Calculations on Y2Lu3Mg (P4/mmm) with DFT-PBEsol yield a calculated density of 7.224 g/cm³, an average nearest-neighbor distance of 3.351 Å, a cell parameter a of 3.449 Å, a unit-cell edge length c of 14.05 Å and a ⟨d⟩ from the Lu site to its 12 NNs of 3.404 Å.
Calculations on SbAlO3 (R3m) with DFT-r2SCAN yield a V/N of 11.4 Å^3/atom.
Calculations on BiAuSrBa (F-43m) with DFT-PBEsol (remark: doubtful) yield an ε(0) of 39.5.
Calculations on MgLa2SiO6 (C2/m) with DFT-r2SCAN yield an average electron effective mass of 0.69 mₑ.
Calculations on SnSr2O4 (Cmce) (at a pressure of 5 GPa) with DFT-r2SCAN yield a lowest zone-centre optic mode frequency (negative when imaginary) of 41.06 cm^-1.
With SCAN, we obtain for AlInSc2N4 (P4mm) a theoretical bandgap of 0.62 eV.
Calculations on 1T-TaSe2 (P-3m1) with rVV10 yield a theoretical bandgap of 0.00 eV. As measured, TaSe2 (2H, P63/mmc) has a band gap of 0 eV (a metal, no gap).
Calculations on BeCdSSe (P3m1) with PET-OMat-S (machine-learned potential) yield a V/N of 21.6 Å^3/atom.
With DFT-PBEsol, we obtain for ZnCd3S3Te (P3m1) ((0001)-plane biaxial strain: -3%) (remark: without LO-TO splitting) a maximum zone-center phonon frequency (no LO-TO splitting) of 325 cm^-1.
With PBEsol+SOC, we obtain for 1T-PtTe2 (+1% [11-20] uniaxial strain) a N(E) within ~0.2 eV of E_F of 0.446 states/eV per atom and an average v_F of 5.022 10⁵ m/s.
With DFT-r2SCAN, we obtain for hcp Mg (P63/mmc) (-1.2% [11-20] uniaxial strain) an e-ph coupling constant of 0.225 and an electron mean free path at 300 K of 27.03 nm. Experiment gives unstrained Mg (hcp, P63/mmc) an electron–phonon coupling constant of 0.29 (tunnelling, proximity tunnel effect).
Calculations on B2Al2N3As (Pmm2) with DFT-PBEsol yield a lowest zone-centre optic mode frequency (negative when imaginary) of -210.7 cm^-1.
With PET-MAD-S 1.6 (machine-learned potential), we obtain for HfSiO4 (I41/amd) (-1% [110] uniaxial strain) an elastic strain energy of 0.535 meV/atom and a uniaxial stress (tension positive) of -1.633 GPa.
Calculations on Al2Zn2MgBa (P-3m1) with DFT-PBEsol yield an in-plane ρλ product of 16.20 10⁻¹⁶ Ω m², a c-axis resistivity scaling figure of merit (ρ_0λ) of 19.72 10⁻¹⁶ Ω m², a Voigt-Reuss-Hill Poisson ratio ν_VRH of 0.248, a longitudinal wave speed c_L in a polycrystal of 4.569 km/s, a polycrystalline transverse sound velocity of 2.644 km/s and a Debye temperature from elastic constants of 310.7 K.
Calculations on AlZn2Ni3 (Cmmm) with PET-OMat-S (machine-learned potential) yield a V/N of 12.0 Å^3/atom.
With DFT-HSE06, we obtain for ordered Hg0.75Zn0.25S (I-42m) a V/N of 24.4 Å^3/atom.
Calculations on Al5GaP6 (C222) with PET-OMAD-S (machine-learned potential) yield a Debye temperature from elastic constants of 489.8 K.
Calculations on SnBaF6 (Fm-3m) ((001)-plane biaxial strain: +1.6%) with PBEsol+D3(BJ) yield a theoretical bandgap of 5.72 eV.
With DFT-r2SCAN, we obtain for SrHOI (P63mc) (at a pressure of 3 GPa) a lowest zone-centre optic mode frequency (negative when imaginary) of 34.35 cm^-1, a one-third of the trace of the high-frequency dielectric tensor of 3.399, an orientationally averaged refractive index in the long-wavelength limit of 1.844 and a n_e − n_o of -0.010.
With PBEsol+SOC, we obtain for InAlSb2 (P-4m2) (+2% biaxial strain in the (001) plane, other dimensions held) an elastic strain energy of 8.134 meV/atom and an average in-plane stress (σ_xx + σ_yy)/2 (tensile > 0) of 1.957 GPa.
With PET-OMAD-S (machine-learned potential), we obtain for ZrS2 (Fd-3m) (remark: without LO-TO splitting) a maximum zone-center phonon frequency (no LO-TO splitting) of 327 cm^-1. As measured, ZrS2 (1T trigonal (phase I), P-3m1) has a highest zone-centre phonon of 332.7 cm⁻¹ (powder, Raman scattering).
Calculations on Ag3Rb2FrAs2 (R-3m) with rMS-RPBEl yield a V/N of 33.5 Å^3/atom.
With DFT-r2SCAN, we obtain for WNbSi4 (P4/nmm) an E_form of -0.37 eV atom⁻¹.
With DFT-r2SCAN, we obtain for Mg3BeTeS3 (R3m) a lowest zone-centre optic mode frequency (negative when imaginary) of 98.27 cm^-1.
With evGW0@r²SCAN, we obtain for Cd2BeTe3 (P3m1) ((0001)-plane biaxial strain: -1.2%) a theoretical E_g^dir of 2.104 eV.
Calculations on Be2Si2Bi3Sb (C2) with DFT-HSE06 yield an E_form of 0.21 eV atom⁻¹.
Calculations on ZrTiNi2Ge4 (P4mm) (at 15 GPa) with DFT-HSE06 yield a theoretical bandgap of 0.00 eV.
Calculations on ordered Zn0.5Cd0.5N6 (P1) with DFT-r2SCAN yield a calculated density of 2.723 g/cm³, an average nearest-neighbor distance of 1.297 Å, a cell parameter a of 5.580 Å, a b of 6.233 Å, an avg. distance from Zn to its 4 NNs of 1.986 Å and an avg. distance from Cd to its 4 NNs of 2.258 Å.
With DFT-HSE06, we obtain for ordered Mo0.625W0.375 (Cmmm) a N(E) within ~0.2 eV of E_F of 0.410 states/eV per atom.
Calculations on TiZrSr2O6 (C2/m) with DFT-r2SCAN (remark: without LO-TO splitting) yield a maximum zone-center phonon frequency (no LO-TO splitting) of 818 cm^-1.
With DFT-r2SCAN, we obtain for HfTiCN (Pmn21) an e-ph coupling constant of 0.512 and an electron mean free path at 300 K of 5.266 nm.
With vdW-DF-cx, we obtain for LaBaTe2 (R-3m) ((0001)-plane biaxial strain: +1%) a V/N of 37.1 Å^3/atom.